First-principles data

rhombohedral Ba$_{2}$LaSbO$_{6}$ (R$\bar{3}$); MACE-MPA-0 (machine-learned potential); Hill shear modulus 43.12 GPa; Young's modulus E in the Hill approximation 115.1 GPa; elastic modulus C$_{11}$ 178.3 GPa; elastic modulus C$_{12}$ 97.11 GPa; elastic modulus C$_{13}$ 81.32 GPa; elastic modulus C$_{33}$ 168.2 GPa
B20 CoSi; PBEsol; Hill shear modulus 128.3 GPa; Young's modulus E in the Hill approximation 327.1 GPa; elastic modulus C$_{11}$ 407.4 GPa; elastic modulus C$_{12}$ 158.7 GPa; elastic modulus C$_{44}$ 131.0 GPa [measured: C11 354.3 GPa (single crystal, 6.5 K, sound velocities), C12 133.2 GPa (single crystal, 6.5 K, sound velocities), C44 118.5 GPa (single crystal, 6.5 K, sound velocities)]
trigonal ScGaN$_{2}$ (P3m1); PET-MAD-S 1.6 (machine-learned potential); Hill shear modulus 61.39 GPa; Young's modulus E in the Hill approximation 162.6 GPa; elastic modulus C$_{11}$ 252.1 GPa; elastic modulus C$_{12}$ 111.6 GPa; elastic modulus C$_{13}$ 115.6 GPa; elastic modulus C$_{33}$ 204.1 GPa
monoclinic IrRhCo$_{2}$ (Cm); PET-OMat-S (machine-learned potential); Hill shear modulus 123.4 GPa; Young's modulus E in the Hill approximation 288.6 GPa; Poisson's ratio (Hill) 0.169; polycrystalline longitudinal sound velocity 4.771 km/s; v$_{t}$ (polycrystal) 3.011 km/s; Θ$_{D}$ (elastic) 424.0 K
cubic Sn (Pm$\bar{3}$m), at 1 GPa; PET-OMAD-S (machine-learned potential); Hill shear modulus 16.62 GPa; Young's modulus E in the Hill approximation 44.90 GPa; elastic modulus C$_{11}$ 128.1 GPa; elastic modulus C$_{12}$ 11.29 GPa; elastic modulus C$_{44}$ 4.51 GPa; Poisson's ratio (Hill) 0.351 [measured: Sn (I41/amd) at ambient pressure: shear modulus 18 GPa, Young's modulus 49.9 GPa (cast); Sn (beta (white tin), I41/amd) at ambient pressure: Poisson's ratio 0.33]
monoclinic RuCo$_{2}$PtSi$_{8}$ (P2/m); MACE-MPA-0 (machine-learned potential); Hill shear modulus 32.81 GPa; Young's modulus E in the Hill approximation 92.32 GPa; Poisson's ratio (Hill) 0.407; polycrystalline longitudinal sound velocity 5.816 km/s; v$_{t}$ (polycrystal) 2.307 km/s; Θ$_{D}$ (elastic) 320.4 K
orthorhombic Pd$_{3}$Ni$_{3}$Sn$_{2}$ (Pmm2); SevenNet-l3i5 (machine-learned potential); Hill shear modulus 33.69 GPa; Young's modulus E in the Hill approximation 94.25 GPa; Poisson's ratio (Hill) 0.399; polycrystalline longitudinal sound velocity 4.447 km/s; v$_{t}$ (polycrystal) 1.825 km/s; Θ$_{D}$ (elastic) 249.2 K
hexagonal Nb$_{6}$AlSiC$_{4}$ (P$\bar{6}$m2); PET-MAD-S 1.6 (machine-learned potential); Hill shear modulus 112.4 GPa; Young's modulus E in the Hill approximation 284.3 GPa; elastic modulus C$_{11}$ 315.6 GPa; elastic modulus C$_{12}$ 111.7 GPa; elastic modulus C$_{13}$ 164.6 GPa; elastic modulus C$_{33}$ 302.7 GPa
tetragonal FeCo$_{2}$Mn$_{2}$ (I4/mmm); MACE-MPA-0 (machine-learned potential); Hill shear modulus 90.72 GPa; Young's modulus E in the Hill approximation 227.6 GPa; elastic modulus C$_{11}$ 295.2 GPa; elastic modulus C$_{12}$ 34.84 GPa; elastic modulus C$_{13}$ 122.5 GPa; elastic modulus C$_{33}$ 246.0 GPa
rhombohedral NiAgAl$_{2}$ (R$\bar{3}$m); MACE-MPA-0 (machine-learned potential); Hill shear modulus 36.08 GPa; Young's modulus E in the Hill approximation 96.69 GPa; elastic modulus C$_{11}$ 144.0 GPa; elastic modulus C$_{12}$ 81.73 GPa; elastic modulus C$_{13}$ 61.64 GPa; elastic modulus C$_{33}$ 214.9 GPa
trigonal HfSnS$_{4}$ (P$\bar{3}$m1), in the unit cell of HfSnSe$_{4}$; PBE+D3(BJ); Hill shear modulus 15.85 GPa; Young's modulus E in the Hill approximation 35.69 GPa; elastic modulus C$_{11}$ 98.20 GPa; elastic modulus C$_{12}$ 14.80 GPa; elastic modulus C$_{13}$ -1.13 GPa
antifluorite Mg$_{2}$Ge (Fm$\bar{3}$m), in the unit cell of Mg$_{2}$Si; r2SCAN; Hill shear modulus 51.10 GPa; Young's modulus E in the Hill approximation 119.4 GPa; elastic modulus C$_{44}$ 50.37 GPa; v$_{t}$ (polycrystal) 4.020 km/s; Θ$_{D}$ (elastic) 475.6 K [measured: unstrained Mg2Ge (Fm-3m): shear modulus 46.9 GPa (single crystal, isotropic average of measured single-crystal elastic constants), C44 46.5 GPa (sound velocities), Debye temperature 363 K (300 K)]
wurtzite ZnTe (P63mc); bond-order (force field); Hill shear modulus 21.46 GPa; Young's modulus E in the Hill approximation 57.41 GPa; elastic modulus C$_{11}$ 87.88 GPa; elastic modulus C$_{12}$ 45.99 GPa; elastic modulus C$_{13}$ 41.01 GPa; elastic modulus C$_{33}$ 97.66 GPa [measured: ZnTe (F-43m): shear modulus 23.5 GPa, Young's modulus 61.1 GPa]
tetragonal B$_{2}$SbAs (P$\bar{4}$m2); PBEsol; Hill shear modulus 101.7 GPa; Young's modulus E in the Hill approximation 237.9 GPa; elastic modulus C$_{11}$ 266.7 GPa; elastic modulus C$_{12}$ 23.73 GPa; elastic modulus C$_{13}$ 67.35 GPa
rhombohedral CuCoNi$_{2}$ (R$\bar{3}$m); PET-OMat-S (machine-learned potential); Hill shear modulus 81.58 GPa; Young's modulus E in the Hill approximation 212.8 GPa; elastic modulus C$_{11}$ 322.8 GPa; elastic modulus C$_{12}$ 124.9 GPa; elastic modulus C$_{13}$ 99.58 GPa; elastic modulus C$_{33}$ 337.3 GPa
AgAlSeS (I212121); MACE-MPA-0 (machine-learned potential); Hill shear modulus 16.02 GPa; Young's modulus E in the Hill approximation 43.63 GPa; Poisson's ratio (Hill) 0.362; polycrystalline longitudinal sound velocity 4.130 km/s; v$_{t}$ (polycrystal) 1.921 km/s; Θ$_{D}$ (elastic) 224.8 K